Mn₄AlC in I422, no. 97 / r2SCAN / density of states within about 0.2 eV of the Fermi level 0.904 states/eV per atom
TaAg₂In in P4mm, no. 99 / SCAN / formation energy 0.12 eV/atom
Zr2S2SeTe in P3m1 / r2SCAN+rVV10 (remark: without LO-TO splitting) / highest zone-center phonon 319 cm-1
Sc₄Bi₃SbSe₄ in I4mm, no. 107 / SCAN / density of states within about 0.4 eV of the Fermi level 0.468 states/eV per atom
Mo₂B₃ in Imm2, no. 44 / SevenNet-l3i5 (machine-learned potential) / volume 9.9 Å³/atom
Pb₂CdI₆ in P-31m, no. 162 / PET-OMAD-S+D3(BJ) (machine-learned potential) (remark: without LO-TO splitting) / highest zone-center phonon 123 cm-1
zircon-type LuVO₄ in I4₁/amd, no. 141, +2.4% equibiaxial strain in (001) / HSE06 / calculated smallest direct gap 4.636 eV / energy relative to the unstrained cell 10.91 meV/atom / mean in-plane stress, positive in tension 5.350 GPa [experiment: LuVO4 (I41/amd): optical gap = 3.76 eV (at an unstated temperature, by optical absorption, on a single crystal)]
ScGa2AlN4 in R-3m / PBEsol on HSE06 bands + spin-orbit coupling / electron mobility at 300 K (mean over directions) 162.2 cm²/(V s) / electron mobility at 300 K (in the basal plane) 170.0 cm²/(V s) / electron mobility at 300 K (along c) 146.7 cm²/(V s)